Crystal & Symmetry & observed & Functional & Lattice constant a [Å] & Lattice constant c [Å] & Density [g/cm³] & Mean distance to the nearest neighbour [Å] & Shortest distance from Ge to its first shell of neighbours [Å] & Longest distance from Ge to its first shell of neighbours [Å] \\
\hline
Ge3N4 & P31c & a = 8.202, c = 5.941 Å (powder), density 5.25 g/cm³ (α) & DFT-LDA & 8.201 & 5.930 & 5.267 & 1.830 & 1.823 & 1.846 \\